DFT results

crystal  symmetry  case  experimental value  method  remark  result
monoclinic LaMoN3  P2_1/m, No. 11  (001)-plane biaxial strain: +2%, cell clamped out of plane  -  DFT-PBEsol  -  hole mass (harmonic mean over directions) 1.332 m_e; energy relative to the unstrained cell 11.94 meV/atom; mean in-plane stress, positive in tension 5.644 GPa
trigonal SrB2O3F2  P31m, No. 157  -  -  DFT (LDA)  doubtful  hole mass (harmonic mean over directions) 1.808 m_e
tetragonal K2LiScBr6  I4/m, No. 87  -  -  DFT (r2SCAN)  doubtful  hole mass (harmonic mean over directions) 1.673 m_e
C16H12N2O8PtS4  P-1  at 2 GPa  -  r²SCAN+D3(BJ)  doubtful  hole mass (harmonic mean over directions) 9.175 m_e
Pb2HfTiO6  Fm-3m  -  -  MS1  -  hole mass (harmonic mean over directions) 0.455 m_e
C18H10Cl2  P-1  -  -  r²SCAN+D3(BJ)-ATM  -  hole mass (harmonic mean over directions) 3.346 m_e
MgZnPb4Sn2Se4S4  Pm  -  -  DFT-PBEsol  doubtful: the gap is so narrow that the bands may be inverted  hole mass (harmonic mean over directions) 0.180 m_e
monoclinic Ga2Al2NP3  Cm, No. 8  -  -  WC  -  hole mass (harmonic mean over directions) 0.263 m_e
C16H12Te2  P21  -  -  r²SCAN+D3(BJ)-ATM  -  hole mass (harmonic mean over directions) 2.711 m_e
MgZnO2  P3m1  +3% uniaxial strain along [11-20], other dimensions held  -  DFT-PBEsol  doubtful  hole mass (harmonic mean over directions) 0.725 m_e
tetragonal Cu3PSe4  I-42m, No. 121  -  -  DFT (r2SCAN)  -  hole mass (harmonic mean over directions) 0.167 m_e; shear modulus (Hill average) 30.25 GPa; Young's modulus (Hill average) 79.61 GPa; elastic constant C11 98.91 GPa; elastic constant C12 57.38 GPa
tetragonal CaInAlSe4  I-4, No. 82  (100)-plane biaxial strain: +2%, cell clamped out of plane  -  hybrid DFT (HSE06)  doubtful  hole mass (harmonic mean over directions) 1.417 m_e
rhombohedral RbCN  R3m, No. 160  at the lattice parameters of KCN  -  DFT (r2SCAN)  -  hole mass (harmonic mean over directions) 2.142 m_e
tetragonal MgGe5O6  P4mm, No. 99  P = 3 GPa  -  rev-vdW-DF2  -  hole mass (harmonic mean over directions) 1.256 m_e
trigonal Mg2Al2Te5  P-3m1, No. 164  -  -  r²SCAN+D3(BJ)  -  hole mass (harmonic mean over directions) 0.931 m_e
ScSnIO6  P312  -  -  mBJ  doubtful  hole mass (harmonic mean over directions) 1.203 m_e
KRb3Li4Te4  I4mm  -1.5% biaxial strain in the (001) plane  -  DFT-PBEsol  doubtful  hole mass (harmonic mean over directions) 0.726 m_e
monoclinic Ta2SnO6  C2/m, No. 12  (001) biaxial strain, ε = -0.8%  -  DFT (r2SCAN)  -  hole mass (harmonic mean over directions) 1.661 m_e; energy relative to the unstrained cell 1.474 meV/atom; mean in-plane stress, positive in tension -1.825 GPa
cubic Sr3GeO5  P-43m, No. 215  -  -  rSCAN  doubtful  hole mass (harmonic mean over directions) 1.549 m_e
wurtzite InP  P6_3mc, No. 186  applied [0001]–[1-100] shear of +1.5%  InP (P63mc): hole mass = 0.81 m_e (nanostructure, along c, magneto-photoluminescence up to 29 T)  DFT (r2SCAN)  -  hole mass (harmonic mean over directions) 0.204 m_e; energy relative to the unstrained cell 0.513 meV/atom; shear stress 0.426 GPa
Ga7P3As3Sb  Imm2  -  -  DFT (r2SCAN)  -  hole mass (harmonic mean over directions) 0.179 m_e
tetragonal TlAgSe  P4/nmm, No. 129  -  -  r²SCAN+rVV10  -  hole mass (harmonic mean over directions) 0.557 m_e; elastic constant C11 53.21 GPa; elastic constant C12 24.50 GPa; elastic constant C13 35.33 GPa; elastic constant C33 43.39 GPa
tetragonal CsNaTlPO4  I-4, No. 82  -  -  hybrid DFT (HSE06)  doubtful  hole mass (harmonic mean over directions) 5.030 m_e
monoclinic ordered Ga0.5Al0.5N  Cm, No. 8  (100) biaxial strain, ε = -0.75%  -  DFT (r2SCAN)  -  hole mass (harmonic mean over directions) 0.646 m_e; energy relative to the unstrained cell 1.945 meV/atom; mean in-plane stress, positive in tension -3.622 GPa